DFT results

Task: estimate the MACE-MPA-0 (machine-learned potential) result for SrBi2O6 [P-31m] (ε_[0001] = +3%, uniaxial).
Answer: volume 17.2 Å³/atom
In the lab, unstrained SrBi2O6 (P-31m) shows a volume of 15.77 Å³/atom (diffraction).

Q: What does LDA give for Zr3Ag4Ge2 [P-62m] ((0001)-plane biaxial strain: -2%)?
A: The volume is 17.4 Å³/atom.

Task: estimate the MACE-MPA-0 (machine-learned potential) result for Pt4SiGe3 [I4mm].
Answer: volume 15.8 Å³/atom

Task: estimate the r²SCAN result for ZrW2N3 [I4/mmm].
Answer: volume 10.7 Å³/atom

Q: What does LDA give for ZrTiS4 [Pmmn] (remark: doubtful: it relaxed to a cell whose proportions differ from the given one's by over 8%)?
A: The volume is 20.7 Å³/atom.

Task: estimate the GFN1-xTB (tight binding) result for Pd [Fm-3m].
Answer: volume 15.8 Å³/atom
In the lab, it shows a volume of 14.75 Å³/atom (diffraction).

Q: What does PET-OMAD-S (machine-learned potential) give for ilmenite AgSbO3 [R-3]?
A: The volume is 13.7 Å³/atom.
When AgSbO3 (Fd-3m) is measured, the volume is 13.44 Å³/atom (298 K, diffraction).

Q: What does GGA-PBE give for Ge2CSe6 [C222]?
A: The volume is 31.4 Å³/atom.

Task: estimate the GGA-PBE result for Cr3SiP [Pnma].
Answer: volume 12.2 Å³/atom

Task: estimate the r²SCAN result for Sn3SiGe4 [P3m1].
Answer: volume 26.9 Å³/atom

Task: estimate the GGA-PBEsol result for Co3NiSi8 [C2/m] ((001)-plane biaxial strain: -1%).
Answer: volume 12.4 Å³/atom

Task: estimate the PBE+D3(BJ) result for HfO2 [P-3m1].
Answer: volume 13.9 Å³/atom
When HfO2 (P21/c) is measured, the volume is 11.53 Å³/atom (diffraction).

Task: estimate the GGA-PBE result for SnPbSi6 [P-42m].
Answer: volume 24.4 Å³/atom

Task: estimate the GFN1-xTB (tight binding) result for wurtzite GaN.
Answer: volume 13.0 Å³/atom
Measurements on GaN (P63mc) find a volume of 11.52 Å³/atom (diffraction).

Task: estimate the GGA-PBEsol result for spinel Al2CdSe4.
Answer: volume 22.6 Å³/atom
Experiment gives Al2CdSe4 (I-4) a volume of 25.20 Å³/atom (diffraction).

Task: estimate the GGA-PBEsol result for Sr2ZrSnO6 [Pmm2].
Answer: volume 13.8 Å³/atom